Simulation summary

We ran OFR2 on Na3AlF6 [P21/c] and found that its unit cell dimension a is 5.358 Å, its unit-cell parameter b is 5.583 Å, its cell parameter along the c axis is 9.353 Å and its lattice parameter β is 124.62 °. When Na3AlF6 (P21/c) is measured, a = 5.392, b = 5.601, c = 7.756 Å (monoclinic alpha phase, powder, 5 K, P21/n setting, neutron diffraction, on the paper's own axes).
When spinel FeCr2O4 is calculated with rev-vdW-DF2, the net magnetic moment μ is 0.14 μB/atom. As measured, FeCr2O4 (Fd-3m) has a saturation moment per atom of 0.12 μB (spinel).
When CsCl-type TlCl is calculated with r²SCAN+D3 (remark: D3 may have made this false; of the electrons alone, at long wavelengths), the n is 2.25 and the birefringence is 0.000. As measured, TlCl (Pm-3m) has a refractive index of 2.198 (at 750 nm, 298 K).
When MgTa2O6 [P42/mnm] is calculated with r²SCAN0, the computed E_gap is 5.59 eV. In experiments on it, the optical gap is 4.28 eV (at an unstated temperature, from the absorption edge in transmission, on a single crystal).
When scheelite-type SrMoO4 is calculated with revPBE+D3, the computed minimum direct band gap is 3.73 eV.
We ran PBE+D3 on tetragonal LiYF4 and found that its P-wave velocity is 5.66 km s⁻¹, its speed of sound (shear) is 2.89 km s⁻¹ and its ΘD is 417 K.
We ran r²SCANh on α-Al2O3 [R-3c] and found that its formation energy per atom is -3.34 eV atom⁻¹. When it is measured, the formation enthalpy is -1669.8 kJ/mol (α, 298 K).
We ran DFT-PBE on orthorhombic PdSe2 (remark: without LO-TO splitting) and found that its ω_max(Γ) is 253 cm⁻¹. Experiment gives PdSe2 (Pbca) a highest zone-centre phonon of 271.5 cm⁻¹ (orthorhombic puckered pentagonal layered, 300 K, Raman).
When post-perovskite CaIrO3 is calculated with B3LYP, the m_spin(Ir) is 0.47 Bohr magnetons.
We ran optB88-vdW on ZnB12O14(OH)10 [P21/c] and found that its computed E_gap is 5.84 eV.
We ran AM05 on 1T-NiTe2 [P-3m1] and found that its net magnetic moment μ is 0.00 μB/atom.
When spinel ZnCr2S4 [Fd-3m] is calculated with MS2 (remark: without LO-TO splitting), the ω_max(Γ) is 395 cm⁻¹.